DFT results

Q: What does r²SCAN+rVV10 give for Pt<sub>3</sub>WSi<sub>4</sub> (space group Pm)?
A: The volume is 14.9 A^3/atom.

When CdO (Fm-3m) at ambient pressure is measured, the volume is 12.94 Å³/atom (diffraction).
Task: estimate the PET-MAD-S 1.6 (machine-learned potential) result for CdO (space group Fm-3m) (at 8 GPa).
Answer: volume 12.4 A^3/atom

Experimentally, SnSb (Fm-3m) has a volume of 28.79 Å³/atom (diffraction).
Q: What does r²SCAN+rVV10 give for rock-salt SnSb (space group Fm-3m)?
A: The volume is 28.6 A^3/atom.

Task: estimate the DFT (PBE) result for Mn<sub>6</sub>O (space group P-31m).
Answer: volume 10.2 A^3/atom

Q: What does r²SCAN+D3(BJ) give for ordered Cs<sub>0.5</sub>K<sub>0.5</sub>GeBr<sub>3</sub> (space group Pm) (-1% uniaxial strain along [100])?
A: The volume is 34.8 A^3/atom.

Q: What does MACE-MPA-0 (machine-learned potential) give for PdFe<sub>7</sub> (space group Im-3m)?
A: The volume is 12.4 A^3/atom.

Q: What does SevenNet-0+D3(BJ) (machine-learned potential) give for SnC (space group P63mc)?
A: The volume is 16.1 A^3/atom.

In experiments on CuAl2 (I4/mcm), the volume is 14.96 Å³/atom (diffraction).
Q: What does DFT (PBEsol) give for khatyrkite (CuAl<sub>2</sub>)?
A: The volume is 14.5 A^3/atom.

In experiments on unstrained Ti2Yb2O7 (Fd-3m), the volume is 11.48 Å³/atom (293 K, diffraction).
Q: What does DFT (PBEsol) give for Ti<sub>2</sub>Yb<sub>2</sub>O<sub>7</sub> (space group Fd-3m) (+3% biaxial strain in the (001) plane)?
A: The volume is 11.6 A^3/atom.

Q: What does SevenNet-0 (machine-learned potential) give for HfLi<sub>8</sub>O<sub>6</sub> (space group R-3)?
A: The volume is 9.1 A^3/atom.

Q: What does RPBE give for Sn2HfTiO6 (space group I4mm) (at 8 GPa)?
A: The volume is 13.2 A^3/atom.

Q: What does SevenNet-l3i5 (machine-learned potential) give for Ni<sub>3</sub>Pd<sub>3</sub>GeSi<sub>2</sub> (space group P-6) (at 12 GPa)?
A: The volume is 12.4 A^3/atom.

Task: estimate the DFT (PBEsol) result for Mg<sub>3</sub>SiGe<sub>2</sub>N<sub>6</sub> (space group P31m) (P31m order with 67% unlike pairs).
Answer: volume 11.6 A^3/atom

As measured, unstrained ZnPd (P4/mmm) has a volume of 14.06 Å³/atom (diffraction).
Q: What does PET-MAD-S 1.6 (machine-learned potential) give for L10 ZnPd (-0.8% uniaxial strain along [001])?
A: The volume is 13.9 A^3/atom.

Task: estimate the DFT-LDA result for ZnSnO<sub>2</sub> (space group P4/nmm).
Answer: volume 16.1 A^3/atom

Task: estimate the DFT (PBEsol) result for NiTaGe<sub>2</sub> (space group I4/mmm).
Answer: volume 14.6 A^3/atom